DFT results

Task: estimate the DFT (PBEsol) result for MgZnO2 (P3m1).
Answer: volume 11.9 A^3/atom

Task: estimate the DFT (PBEsol) result for zinc-blende CuCl (F-43m) (-2% uniaxial strain along [001]).
Answer: volume 18.5 A^3/atom
In experiments on unstrained CuCl (F-43m), the volume is 19.90 Å³/atom (diffraction).

Task: estimate the DFT (r2SCAN) result for K₂SrNiN₆O₁₂ (Fm-3) (at 1.5 GPa).
Answer: volume 12.5 A^3/atom
Experiment gives K2SrNiN6O12 (Fm-3) at ambient pressure a volume of 13.18 Å³/atom (diffraction).

Q: What does GFN1-xTB (tight binding) give for Ga₇N₂P₃As₂ (Imm2)?
A: The volume is 19.8 A^3/atom.

Task: estimate the DFT (PBE) result for V2CoNiSi8 (R3m) (+2% biaxial strain in the (0001) plane).
Answer: volume 14.5 A^3/atom

Q: What does EAM (force field) give for CsCl-type CuZr (-1% uniaxial strain along [110])?
A: The volume is 16.7 A^3/atom.

Q: What does GFN1-xTB (tight binding) give for Si₂CGe (P3m1) (+0.8% biaxial strain in the (11-20) plane)?
A: The volume is 16.7 A^3/atom.

Task: estimate the MACE-MPA-0 (machine-learned potential) result for AlSb (F-43m).
Answer: volume 29.9 A^3/atom
Measurements on it find a volume of 28.86 Å³/atom (diffraction).

Q: What does DFT (PBEsol) give for Ti₂TaNbW₄ (P2/m)?
A: The volume is 16.1 A^3/atom.

Task: estimate the SevenNet-l3i5 (machine-learned potential) result for FePtCdPb (P4mm).
Answer: volume 18.3 A^3/atom

Task: estimate the PBE+D3(BJ) result for GeC (R-3m) (at 3 GPa).
Answer: volume 14.3 A^3/atom

Q: What does PET-OMat-S (machine-learned potential) give for RuCoNiSi₆ (I4mm)?
A: The volume is 13.8 A^3/atom.

Task: estimate the PET-OMat-S (machine-learned potential) result for SiGe7 (Pmm2).
Answer: volume 23.4 A^3/atom

Task: estimate the EAM (force field) result for Ti₂MoFe (P2/m) (remark: doubtful: it relaxed to a cell whose proportions differ from the given one's by over 8%).
Answer: volume 15.4 A^3/atom

Q: What does DFT (LDA) give for Ti₂VCN₂ (C2/m) (-1% biaxial strain in the (100) plane)?
A: The volume is 8.9 A^3/atom.

Task: estimate the DFT (PBE) result for TeMoO₆ (P4/mmm).
Answer: volume 14.0 A^3/atom